Computed values

When Bi substituting for Sn in SnGeSe4 [P-3m1] (1 in 4) is calculated with vdW-DF, the N(E) within ~0.4 eV of E_F is 0.328 states/eV per atom. When W2MoCrN4 (tungsten molybdenum chromium nitride) [Cm] is calculated with GGA-PBE, the N(E) within ~0.4 eV of E_F is 0.537 states/eV per atom, the spin polarization around the Fermi energy is 19.18 % and the maximum spin magnetic moment on a single atom is 1.587 μB. When the (110) surface of B20 PtGa (film 10.4 angstroms in thickness) is calculated with MACE-MPA-0 (machine-learned potential), the surface energy γ is 1.00 J m-2. We ran DFT-LDA on Ga4Se2STe3 [Cm] (remark: doubtful: it includes the strain energy of another functional's geometry) and found that its mixing enthalpy with respect to Cm Ga4Se3Te3 and Cm Ga4S3Te3 is -12.81 meV/atom. We ran r²SCAN on Cl substituting for C in Hf3CN2 [C2/m] (1 in 5) and found that its N(E) within ~0.4 eV of E_F is 0.274 states/eV per atom. Experiment gives Au (Fm-3m) a volume of 16.88 Å³/atom (293 K, diffraction). When Au [Fm-3m] is calculated with MACE-MPA-0 (machine-learned potential), the volume per atom is 18.1 Å³ per atom. In experiments on bulk InF3 (R-3c), the band gap is 8.2 eV. When the (11-20) surface of InF3 (indium fluoride) [R-3c] (film 10.8 angstroms in thickness) is calculated with r2SCAN+D4, the calculated lowest direct band-gap energy E_dir is 3.749 eV. We ran PBEsol+D3(BJ) on a substitutional phosphorus impurity at the oxygen site in a sheet of SnO2 (tin oxide) (12.5% P doping) (remark: doubtful: the cells may be in different spin or electronic states, so their differences needn't come from the stated change) and found that its work function φ is 6.60 eV. When Si substituting for Sb (5-fold site) in SrCu2Sb2 [Cmme] (1 in 12) is calculated with SevenNet-l3i5 (machine-learned potential), the energy of substitution is 0.17 eV. When SnSTe [P3m1] is calculated with DFT-LDA, the N(E) within ~0.2 eV of E_F is 0.319 states/eV per atom. We ran r²SCAN on a substitutional lead impurity at the aluminum site in AlBN2 [P-4m2] (1 out of 8) (remark: doubtful) and found that its energy of substitution is 9.21 eV. We ran PW91 on a (10-10) film of Pd (~14 Å thick, outermost Pd replaced by Ag) and found that its N(E) within ~0.2 eV of E_F is 1.862 states/eV per atom. When the (111) surface of CoAl3 [Pm-3m] (10.9 Å film) is calculated with PET-OMat-S (machine-learned potential), the surface energy γ is 0.86 J m-2. When undoped WMoS4 (alloy, P63/mmc) is measured, the band gap is 1.4 eV (photoluminescence at ambient conditions). We ran B3LYP on a neutral tungsten antisite on the molybdenum site in WMoS4 (tungsten molybdenum sulfide) [P-6m2] (supercell size: 24 atoms) (remark: doubtful: the step to a band edge, which was taken from another method's bands, may not hold here) and found that its calculated widest DOS gap near the Fermi level E_F is 1.865 eV and its calculated energy of the lowest unoccupied state relative to the highest occupied state is 1.865 eV. We ran SevenNet-0 (machine-learned potential) on the (010) surface of InScAl2O6 (indium scandium aluminum oxide) [P21/c] (film 5.1 angstroms in thickness) and found that its surface energy γ is 0.90 J m-2. We ran r2SCAN+D3(BJ) on SnSSe [C2/m] and found that its average interlayer distance d is 6.103 Å. In the lab, Ga0.75Al0.25As (alloy, F-43m) shows a band gap of 1.81 eV (film, 300 K, direct, reflectivity). We ran PBE+D4 on neutral interstitial hydrogen in Ga3AlAs4 (gallium aluminum arsenide) [Amm2] (supercell size: 32 atoms) and found that its calculated widest DOS gap near the Fermi level E_F is 0.430 eV and its calculated energy of the lowest unoccupied state relative to the highest occupied state is 0.000 eV. We ran GGA-PBEsol on RbBa2PCl2 [P-6m2] and found that its formation energy from the elements is -1.69 eV atom⁻¹. When WMo3N4 (tungsten molybdenum nitride) [P-6m2] is calculated with GGA-PBE, the N(E) within ~0.2 eV of E_F is 0.355 states/eV per atom. We ran PBE+D3(BJ) on B1 CdO and found that its N(E) within ~0.4 eV of E_F is 0.045 states/eV per atom. When a neutral gallium vacancy defect in GaAlSb2 (gallium aluminum antimonide) [R3m] (28-atom cell, chemical potentials of the pure elements) is calculated with GGA-PBEsol (remark: doubtful: it includes the strain energy of another functional's geometry), the defect formation enthalpy ΔH_f is 2.63 eV. When GaTe (C2/m) is measured, the ionisation energy is 4.95 eV. We ran HSE06@PBE on a sheet of monoclinic GaTe [C2/m] (2-layer slab) and found that its ionization potential (IP) is 5.20 eV. We ran PET-OMat-S+D3(BJ) (machine-learned potential) on a substitutional boron impurity at the carbon site (site 4 of 5) in SnSi4C5 [P3m1] (1 out of 15) and found that its energy of substitution is 1.50 eV. We ran vdW-DF2 on the (11-20) surface of Al5P2As3 [R3m] (film 8.0 angstroms in thickness) and found that its calculated energy gap is 1.54 eV.